| Compound | Space group | System | Method | Remark | Result | measured |
|---|---|---|---|---|---|---|
| SnGeSiTe6 | Cc | - | SevenNet-0 (machine-learned potential) | doubtful: it relaxed to a cell whose proportions differ from the given one's by over 8% | bulk modulus 8 GPa | - |
| MgLi | Pm-3m | on the lattice of MgAu | PBE | - | theoretical band gap 0.00 eV | - |
| SnSbBr | P3m1 | - | TPSS | - | density of states within about 0.2 eV of the Fermi level 0.272 states/eV per atom; mean Fermi velocity 3.009 10⁵ m/s | - |
| InGaNSb | Pmm2 | - | LDA | - | density of states within about 0.2 eV of the Fermi level 0.311 states/eV per atom; mean Fermi velocity 6.983 10⁵ m/s | - |
| TaNb6C7 | R-3m | - | PBE | - | volume 11.3 Å³/atom | - |
| Rh2NiCu2Al5 | C2/m | ε_[010] = +1.6%, uniaxial | PBEsol | - | volume 13.8 Å³/atom | - |
| GeSi2O6 | C222 | - | PBE | - | lattice constant a 5.168 Å; lattice constant b 9.104 Å; lattice constant c 5.698 Å; density 2.785 g/cm³; mean distance to the nearest neighbour 1.637 Å | - |
| Cu2ScAlO4 | P2/m | - | PBE | without LO-TO splitting | top optical phonon 693 cm-1 | - |
| Cr3Se4 | - | sheet, +2% uniaxial strain along a shortest lattice vector, other dimensions held | PBEsol | - | mean distance to the nearest neighbour 2.498 Å; height between the outermost atoms 8.928 Å; shortest distance from Se to its first shell of neighbours 2.435 Å; longest distance from Se to its first shell of neighbours 2.689 Å | - |
| Cd4Te3Se | P-43m | +3% (111) biaxial strain | PBE+D3(BJ) | - | energy relative to the unstrained cell 12.02 meV/atom; mean in-plane stress, positive in tension 1.898 GPa | - |
| ZrTi2Nb2N5 | R3m | -1.2% uniaxial strain along [0001] | PET-MAD-S 1.6 (machine-learned potential) | - | volume 10.6 Å³/atom | - |
| CuCl2 | Fm-3m | - | PBE+D3(BJ) | - | volume 18.8 Å³/atom | CuCl2 (C2/m): volume = 21.92 Å³/atom (diffraction) |